DFT results

Formula, Symmetry, Case, Method, Remark, Cell volume per atom [A^3/atom], expt.
PbSiP2, #160, -, optB88-vdW, -, 27, -
CaF2-type cobalt disilicide, -, -1.5% biaxial strain in the (001) plane, GFN1-xTB (tight binding), -, 14, unstrained CoSi2 (Fm-3m): volume = 12.87 Å³/atom (diffraction)
PdCo, #164, -2% biaxial strain in the (0001) plane, DFT (PBE), not the ground state, 13, -
CsRbPb2I6, #123, at 3 GPa, DFT (PBEsol), -, 43, -
Cs2PtGe2, #164, -, DFT (PBEsol), -, 44, -
InGa3O6, #146, +1.2% uniaxial strain along [0001], PET-OMAD-S (machine-learned potential), -, 10, -
BiSbSeTe2, P21/m, +1.6% biaxial strain in the (010) plane, SevenNet-0+D3(BJ) (machine-learned potential), -, 31, -
TaNb2C3, #12, C2/m order with 39% unlike pairs, DFT (PBEsol), -, 11, -
Ni3ISn2N, #160, -, DFT (PBEsol), -, 17, -
Na2ReMoO6, #148, -, SevenNet-0 (machine-learned potential), -, 12, -
Pd3Cu3Ge2, #166, at 4 GPa, PET-OMAD-S (machine-learned potential), -, 13, -
Cu6Hg3As4S12, #146, +1.5% uniaxial strain along [0001], PET-MAD-S 1.6 (machine-learned potential), -, 21, unstrained Cu6Hg3As4S12 (R3): volume = 20.31 Å³/atom (diffraction)
NiAu, #166, -, MACE-MPA-0 (machine-learned potential), -, 15, -
alpha-gallium sesquioxide, #167, at 6 GPa, PBE+D3(BJ), -, 10, "Ga2O3 (C2/m) at ambient pressure: volume = 10.44 Å³/atom (273 K, diffraction)"
beta-tin Ge, I41/amd, -, vdW-DF-cx, -, 19, Ge (Fd-3m): volume = 22.63 Å³/atom (diffraction)
alpha′-Ag3In, -, +2% uniaxial strain along [001], DFT (PBE), "doubtful: the k-mesh, or the interpolation on it, may be too coarse", 19, unstrained Ag3In (Pm-3m): volume = 17.79 Å³/atom (diffraction)
Cd5SSe2Te2, #160, -, Stillinger-Weber (force field), -, 29, -
CdCu5, #191, -, DFT (PBEsol), -, 14, -
WMo3Te8, #44, at 6 GPa, r²SCAN+rVV10, -, 23, -
bixbyite yttrium sesquioxide, -, -, DFT (PBEsol), -, 15, volume = 14.91 Å³/atom (diffraction)
Sn2SSe, #31, -, rev-vdW-DF2, -, 26, -
K4CuAgP2, #12, +1.5% biaxial strain in the (100) plane, DFT (PBEsol), -, 27, -
NiCuAl, I4mm, -1% biaxial strain in the (100) plane, PET-OMat-S (machine-learned potential), -, 12, -
β-brass (CuZn), -, -, vdW-DF-cx, -, 12, volume = 12.77 Å³/atom (diffraction)